Calculated properties

Calculations on rock-salt EuTe (Fm3̄m, #225) with LDA yield a cell length a of 6.301 Å. Experiment gives it a = 6.603 Å (NaCl type).
Calculations on MgCu2-type ScNi₂ with r2SCAN+D4 yield a cell length a of 6.827 Å. In experiments on ScNi2 (Fd-3m), a = 6.926 Å (C15 Cu2Mg type).
With r²SCAN, we obtain for L21 Pd₂HfAl a formation energy from the elements of -0.85 eV atom⁻¹.
With B3LYP, we obtain for Pd₃P₂S₈ (P3̄m1, #164) a mean atomic volume of 29.6 A^3/atom. Measurements on it find a volume of 22.54 Å³/atom (diffraction).
Calculations on CuSCN (Pbca, #61) with PBE yield a formation energy from the elements of 0.18 eV atom⁻¹.
Calculations on Tl₂Hg₃Se₄ (C2/c, #15) with vdW-DF3-opt2 yield a formation energy from the elements of -0.23 eV atom⁻¹.
With revPBE, we obtain for akermanite Ca₂MgSi₂O₇ a static ε_r of 13.6. When it is measured, the static permittivity is 11.83 (in the basal plane, two-terminal capacitance at 1 MHz).
With rVV10, we obtain for ZrW2O8 (P213) a second-order elastic constant C33 of 141 GPa, a second-order elastic constant C44 of 23.8 GPa and a second-order elastic constant C66 of 23.8 GPa. When it is measured, the C44 is 26.2 GPa (alpha, cubic, single crystal, 300 K, pulse-echo ultrasound).
Calculations on CsGdZnTe₃ (Cmcm, #63) with BLYP (remark: in its own antiferromagnetic order) yield a magnetic moment per atom of 0.00 μB/atom.
Calculations on monoclinic ZnWO₄ with vdW-DF3-opt2 yield a B_0 of 152 GPa. When ZnWO4 (P2/c) is measured, the bulk modulus is 145 GPa (wolframite, powder, high-pressure x-ray diffraction).
With PBE, we obtain for Cr₃B₄ (Immm, #71) a spin contribution to the Cr magnetic moment of 0.00 μ_B.
With GLLB-SC, we obtain for marcasite-type OsSb₂ (on the r2SCAN structure) a calculated energy band gap of 0.45 eV. As measured, OsSb2 (Pnnm) has a band gap of 0.2 eV.